First-principles data

When Mn2Fe2B (Pbcm) is calculated with r2SCAN, the volume is 11 A^3/atom.
We ran r2SCAN on Ta3Mo3BP2 (P-62m) and found that its density is 11.88 g/cm3, its energy above the lowest-energy combination of other phases is -6 meV per atom, its atomization energy per atom is 6.65 eV atom⁻¹ and its density of states at the Fermi level is 0.17 per eV per atom.
We ran r2SCAN on rubidium tetrafluoroaurate(III) (C2/m) and found that its volume is 20 A^3/atom. When RbAuF4 (I4/mcm) is measured, the volume is 18.86 Å³/atom (diffraction).
We ran r2SCAN+U on scandium(III) chromate (R32) and found that its enthalpy of formation is -2.3 eV atom⁻¹.
We ran r2SCAN on V2RuB2 (P4/mbm) and found that its density is 7.51 g/cm3, its energy above the lowest-energy combination of other phases is 61 meV per atom, its atomization energy per atom is 6.28 eV atom⁻¹ and its density of states at the Fermi level is 0.70 per eV per atom.
We ran r2SCAN on Gd2AgAu2 (Immm) and found that its net magnetization is 3.0 μB/atom.
We ran PBE on La4As3 (R-3m) and found that its density is 5.71 g/cm3, its energy above the lowest-energy combination of other phases is 54 meV per atom, its atomization energy per atom is 4.98 eV atom⁻¹ and its density of states at the Fermi level is 0.38 per eV per atom.
We ran r2SCANh on RbK2Mn2F7 (I4/mmm) and found that its electronic band gap (r2SCANh hybrid meta-GGA) is 4.61 eV and its r²SCANh direct–fundamental gap difference is 0.05 eV.
We ran r2SCAN on rubidium niobate (I4/m) and found that its enthalpy of formation is -2.6 eV atom⁻¹.
When MgMnCd2 (Fm-3m) is calculated with r2SCAN, the net magnetization is 1.0 μB/atom.
We ran r2SCAN with independent particles and HSE06's gap, at long wavelengths on magnesium fluosilicate (R-3) (gap: HSE06, wavelength: 157, thickness: 500) and found that its long-wavelength refractive index (IPA) is 1.36 and its zero-frequency birefringence at the independent-particle level is 0.001.
We ran r2SCAN+rVV10 on Cs2GeXeF6 (I4/mmm) and found that its volume is 22 A^3/atom.
We ran r2SCAN+U on PbVF6 (Fm-3m) and found that its theoretical smallest valence-to-conduction band separation at the same k-point is 1.45 eV.
We ran HSE06 on La2Tm4O9 (R-3) (remark: 4f levels left out) and found that its theoretical smallest valence-to-conduction band separation at the same k-point is 4.88 eV.
When orthorhombic MnNiGe (Pnma) is calculated with r2SCAN+rVV10, the net magnetization is 1.1 μB/atom.
When AuBe2 (I4/mmm) is calculated with r2SCAN, the density is 9.64 g/cm3, the energy above the lowest-energy combination of other phases is 146 meV per atom, the atomization energy per atom is 3.66 eV atom⁻¹ and the density of states at the Fermi level is 0.29 per eV per atom.